Calculated properties

compound; symmetry; system; theory; remark; result; observed
monoclinic Sr(H2PO2)2; C2/c, #15; -; r²SCAN+rVV10; -; "ρ_calc 2.73 g/cm^3; E_hull (compound itself excluded from the hull) 39 meV atom⁻¹; atomisation energy per atom 4.36 eV atom⁻¹"; -
orthorhombic Ti4Fe2SiP2; Amm2, #38; -; DFT-PBE; -; "altermagnetic (AM) stabilisation energy ΔE = min(E_non-AM) − min(E_AM) 7.1 meV per magnetic atom; mean altermagnetic spin-splitting energy ⟨ΔE⟩ 0.048 eV; largest altermagnetic band splitting 0.26 eV; spin polarisation of the current along its most favourable direction 5 %"; -
Ca2TiReO6; P21/m; -; DFT-r2SCAN; -; "ρ_calc 5.96 g/cm^3; E_hull (compound itself excluded from the hull) 6 meV atom⁻¹; atomisation energy per atom 6.23 eV atom⁻¹"; -
CsTlHfO3; P4/nmm; -; DFT-HSE06; -; total magnetic moment per atom 0.00 Bohr magnetons per atom; -
triclinic LiClO4·H2O; P1, #1; -; GW (G₀W₀@r²SCAN); -; calculated VBM–CBM gap 10.20 eV; -
orthorhombic CNSeCl; Pnma, #62; -; r²SCAN+D4; -; volume per atom 22.2 Å³ per atom; -
cubic SrSm3C (strontium samarium carbide); Pm-3m, #221; -; DFT-r2SCAN; "4f moments left out; the magnetic order is undecided"; total magnetic moment per atom 0.10 Bohr magnetons per atom; -
tetragonal Zr-Rh-Au compound Zr6Rh2Au; I4/mcm, #140; -; DFT-r2SCAN; -; bulk modulus 135 GPa; -
cubic CuMnO3 (copper manganese oxide); Im-3, #204; -; DFT-r2SCAN; -; volume per atom 9.1 Å³ per atom; -
Cs2ZnSiO4; I-4; -; a fit to the RPA's screening (on r²SCAN's bands); -; inverse screening length 1.37 Å⁻¹; -
FeRh8; I4/mmm; -; DFT-r2SCAN; -; "largest local moment 3.26 μ_B; J_s 0.18 T; abs((N_↑ − N_↓)/(N_↑ + N_↓)) at E_F 18 %; energetic preference for ferromagnetism over the lowest-lying alternative ordering 58 meV per magnetic atom"; -
orthorhombic BaZnF4 (barium zinc fluoride); Cmc2_1, #36; -; r²SCAN0; -; calculated VBM–CBM gap 8.42 eV; -
orthorhombic Cr2O5 (chromium oxide); Pmmn, #59; -; r²SCAN+rVV10; -; "ρ_calc 3.47 g/cm^3; E_hull (compound itself excluded from the hull) 59 meV atom⁻¹; atomisation energy per atom 4.98 eV atom⁻¹"; -
hexagonal ScBC; P6_3/mmc, #194; -; DFT-PBE; -; bulk modulus 223 GPa; -
rhombohedral Li-Sc-Al compound LiSc2Al3; R-3m, #166; -; DFT-r2SCAN; -; total magnetic moment per atom 0.00 Bohr magnetons per atom; -
orthorhombic V2CrC2 (vanadium chromium carbide); Cmcm, #63; -; DFT-r2SCAN; -; formation energy per atom -0.40 eV atom⁻¹; -
TiSi5O12; I-4; -; DFT-r2SCAN; -; formation energy per atom -3.02 eV atom⁻¹; -
orthorhombic RbTeF5; Cmcm, #63; -; DFT-r2SCAN; -; total magnetic moment per atom 0.00 Bohr magnetons per atom; -
orthorhombic Zn2PN3; Cmc2_1, #36; -; DFT-PBE; -; formation energy per atom -0.35 eV atom⁻¹; -
orthorhombic AgSc3Ru2Te3 (silver scandium ruthenium telluride); Imm2, #44; -; DFT-r2SCAN; -; bulk modulus 102 GPa; -
rhombohedral TiSnF6 (titanium tin fluoride); R-3, #148; -; r²SCAN+U; -; volume per atom 15.8 Å³ per atom; -
triclinic Cu2Mg2O5 (copper magnesium oxide); P-1, #2; -; r²SCAN+rVV10; -; formation energy per atom -1.65 eV atom⁻¹; -
CaCO3; R3m; -; DFT-r2SCAN; -; "ρ_calc 2.93 g/cm^3; E_hull (compound itself excluded from the hull) 55 meV atom⁻¹; atomisation energy per atom 6.02 eV atom⁻¹"; "CaCO3 (R-3c): cohesive energy = 2849.3 kJ/mol, or 5.9062 eV per atom (298.15 K, enthalpy of atomisation at 298 K); CaCO3 (vaterite): density = 2.653 g/cm³ (298 K, X-ray)"
hexagonal La-Pd-Hg compound LaPdHg; P-62m, #189; -; DFT-r2SCAN; -; formation energy per atom -0.79 eV atom⁻¹; -
ScCr6Ge6; Amm2; -; DFT-r2SCAN; -; "ρ_calc 6.66 g/cm^3; E_hull (compound itself excluded from the hull) -21 meV atom⁻¹; atomisation energy per atom 3.88 eV atom⁻¹; N(E_F) 0.28 per eV per atom"; -
Mn11Fe8CoB19; P1; -; DFT-r2SCAN; -; total magnetic moment per atom 1.00 Bohr magnetons per atom; -
Lu4Cu6S9; C2/m; -; DFT-PBE; -; formation energy per atom -1.14 eV atom⁻¹; -
tetragonal SrCuO2; -; u: 12.0, double counting: following, kelvin: 600; PBEsol+DMFT at 600 K with U = 12 eV, paramagnetic; -; "largest long-lived local moment along one axis in paramagnetic DMFT 0.8 μ_B; max. local √⟨m_z²⟩ (DMFT) 0.94 μ_B"; -
Zr2FeNiSb2; I-42d; -; r²SCAN+rVV10; -; volume per atom 18.6 Å³ per atom; -
hexagonal ScNiSi (scandium nickel silicide); P6_3mc, #186; -; DFT-r2SCAN; -; volume per atom 14.9 Å³ per atom; ScNiSi (Pnma): volume = 14.81 Å³/atom (diffraction)
monoclinic Y2Te3 (yttrium telluride); C2/m, #12; -; DFT-HSE06; -; calculated VBM–CBM gap 0.26 eV; -
orthorhombic OsBeSi (osmium beryllium silicide); Pnma, #62; -; DFT-r2SCAN; -; formation energy per atom -0.43 eV atom⁻¹; -